DFT results

When NbTe$_4$ (space group C2/c) is calculated with DFT (PBEsol), the a-axis lattice constant is 9.212 Å, the b-axis length is 9.215 Å and the unit-cell edge length c is 6.784 Å.
When Cu$_4$Sn$_3$Bi (space group Pmm2) is calculated with DFT (PBEsol), the volume per atom is 19.0 Å3/atom.
When the (11$\bar{2}$0) Hf$_3$N$_4$ surface (space group R$\bar{3}$m) (8.5 Å film) is calculated with mTASK, the E$_{vac}$ − E$_{VBM}$ is 2.49 eV.
When a Cd-for-In substitution (site 2 of 2) in ScIn$_2$GaN$_4$ (space group R3m) (1 in 8) is calculated with HSE06 hybrid DFT (remark: doubtful: a missing or small moment may come from starting with too little spin, or none), the computed largest spacing between adjacent energy levels near the Fermi level is 2.065 eV and the computed gap between the highest occupied and lowest unoccupied levels is 0.000 eV.
When the (100) Zr$_2$TaSi$_2$ surface (space group P4/mbm) (6.8 Å film) is calculated with r2SCAN meta-GGA, the mean density of states in a window of roughly ±0.2 eV centred on E$_F$ is 0.943 states/eV per atom.
We ran DFT (PBEsol) on a Nb-for-Sc substitution (8-fold site) in Sc$_5$Si$_3$ (space group P6$_3$/mcm) (1 in 30) and found that its mean density of states in a window of roughly ±0.4 eV centred on E$_F$ is 0.715 states/eV per atom.
We ran PET-OMat-S (machine-learned potential) on RbSb2Se4 (space group P-1) and found that its volume per atom is 32.3 Å3/atom.
When TaNbCr2Mo8 (space group C2/m) is calculated with r2SCAN meta-GGA, the v$_L$ (polycrystal) is 6.221 km s⁻¹, the transverse acoustic velocity v$_T$ in polycrystalline form is 3.280 km s⁻¹ and the θ$_D$ from elastic constants is 439.5 K.
We ran r2SCAN+rVV10+SOC on the (001) surface of VW2 (space group I4/mmm) (9.2 Å film) and found that its E$_{surf}$ is 4.87 J/m2.
When the (110) Ba$_4$Mg$_5$La surface (space group P4/mmm) (5.9 Å film) is calculated with r2SCAN+SOC (remark: doubtful), the mean density of states in a window of roughly ±0.2 eV centred on E$_F$ is 1.183 states/eV per atom.
When Hf2Pt3 (space group Fmmm) is calculated with DFT (PBEsol), the volume per atom is 17.2 Å3/atom.
We ran BEEF-vdW on a film, in (010) orientation, of Ag$_2$Cu$_2$TeO$_6$ (about 9 Å thick (on the ordered crystal's own axes), with Co for the outermost Cu) (remark: doubtful: the run may have ended in a false, metastable or unconverged electronic or spin state) and found that its largest local magnetic moment (spin contribution) is 2.443 μB.
We ran HLE16 on neutral Cu at an interstitial site in Ba$_2$TiSnO$_6$ (space group Amm2) (30-atom cell) (remark: doubtful) and found that its computed largest spacing between adjacent energy levels near the Fermi level is 1.245 eV.
We ran HISS on neutral H at an interstitial site in TiGa (space group P$\bar{1}$) (32-atom cell) and found that its mean density of states in a window of roughly ±0.4 eV centred on E$_F$ is 0.500 states/eV per atom.
We ran HSE06 hybrid DFT on a Br-for-B substitution in V$_3$B$_2$ (space group P4/mbm) (1 in 12) and found that its mean density of states in a window of roughly ±0.4 eV centred on E$_F$ is 0.255 states/eV per atom.
We ran PET-MAD-S 1.6 (machine-learned potential) on CaCu$_2$GeSe$_4$ (space group I$\bar{4}$2m) and found that its elastic stiffness coefficient c$_{44}$ is 17.15 GPa, its ν$_H$ is 0.383, its v$_L$ (polycrystal) is 3.820 km s⁻¹, its transverse acoustic velocity v$_T$ in polycrystalline form is 1.665 km s⁻¹ and its θ$_D$ from elastic constants is 194.2 K.
We ran HISS on the (100) ZnP$_2$ surface (space group Pna2$_1$) (13.8 Å film) and found that its E$_{vac}$ − E$_{VBM}$ is 5.63 eV.
When a Si-for-Ga substitution (site 3 of 3) in ordered In$_{0.5}$Ga$_{0.5}$P (space group P$\bar{4}$m2) (1 in 8) is calculated with r2SCAN meta-GGA (remark: doubtful), the net μ$_{spin}$ per cell is 0.027 μB and the largest local magnetic moment (spin contribution) is 0.004 μB.
When SrZrTeO$_6$ (space group P312) is calculated with HISS, the computed largest spacing between adjacent energy levels near the Fermi level is 5.737 eV and the computed gap between the highest occupied and lowest unoccupied levels is 5.737 eV.
When the (11$\bar{2}$0) CdZn$_2$Se$_2$Te surface (space group P3m1) (8.4 Å film) is calculated with SCAN+rVV10, the E$_{vac}$ − E$_{VBM}$ is 5.80 eV.
We ran DFT (PBEsol) on a neutral native Co interstitial in La$_2$CoCuC (space group P4/mmm) (30-atom cell, from the pure elements) and found that its energy of formation is 0.65 eV.
When Ca3HfPd4 (space group P4/mmm) is calculated with r2SCAN+SOC (remark: doubtful), the mean density of states in a window of roughly ±0.4 eV centred on E$_F$ is 0.485 states/eV per atom.
We ran r2SCAN meta-GGA on a Cd-for-Al substitution in CaF2-type PtAl$_2$ (1 in 16) and found that its substitutional energy is 1.41 eV.
We ran HSE06 hybrid DFT on a neutral Cu vacancy defect (site 2 of 4) in AuCu$_7$Sn$_8$ (space group P$\bar{3}$m1) (48-atom cell) and found that its mean density of states in a window of roughly ±0.4 eV centred on E$_F$ is 0.286 states/eV per atom.
We ran DFT (PBEsol) on a (100) film of LuZnSn2 (about 8 Å thick, with Sc for the outermost Lu) and found that its average nearest-neighbour interatomic distance is 2.830 Å, its z$_{max}$ − z$_{min}$ of the atomic positions is 6.790 Å and its shortest interatomic distance between a substituted site and the remainder of the film is 2.895 Å.
When La$_2$ZnCrO$_6$ (space group R$\bar{3}$) is calculated with CHGNet 0.3.0 (machine-learned potential), the volume per atom is 12.2 Å3/atom.
When a neutral Pt-on-Rh antisite in Y$_5$Rh$_2$Pt (space group Fmmm) (32-atom cell, from the pure elements) is calculated with rev-vdW-DF2 (remark: doubtful: it includes the strain energy of another functional's geometry), the energy of formation is -0.80 eV.
Measurements on undoped NiMoO4 (P2/c) find a band gap of 1.7 eV (polycrystal, 295 K, optical reflectance edge). We ran HSE06 hybrid DFT on a Li-for-Ni substitution in wolframite-type NiMoO$_4$ (space group P2/c) (1 in 4) (remark: not the ground state) and found that its computed largest spacing between adjacent energy levels near the Fermi level is 2.450 eV, its computed gap between the highest occupied and lowest unoccupied levels is 0.000 eV, its net μ$_{spin}$ per cell is 5 μB and its largest local magnetic moment (spin contribution) is 1.585 μB.
We ran MACE-MPA-0 (machine-learned potential) on Ge substituting for Sn in Fe6SnSi (space group P4/mmm) (1 in 4) and found that its substitutional energy is -0.74 eV.
When a Li-for-Cu substitution in RuCu$_2$Al$_6$ (space group P$\bar{3}$m1) (1 in 8) is calculated with HSE06 hybrid DFT, the substitutional energy is 1.02 eV.
When a film, in (100) orientation, of RuIr$_2$Co (about 8 Å thick ({110} on the underlying tetragonal axes), with Ni for the outermost Ru) is calculated with DFT (PBEsol) (remark: doubtful), the average nearest-neighbour interatomic distance is 2.520 Å, the z$_{max}$ − z$_{min}$ of the atomic positions is 5.428 Å and the shortest interatomic distance between a substituted site and the remainder of the film is 2.505 Å.
When La$_3$IrNi$_2$Zn$_3$ (space group P$\bar{6}$2m) is calculated with DFT (PBEsol), the elastic stiffness coefficient c$_{33}$ is 128.6 GPa, the elastic stiffness coefficient c$_{44}$ is 42.32 GPa, the ν$_H$ is 0.334, the v$_L$ (polycrystal) is 3.810 km s⁻¹, the transverse acoustic velocity v$_T$ in polycrystalline form is 1.902 km s⁻¹ and the θ$_D$ from elastic constants is 236.0 K.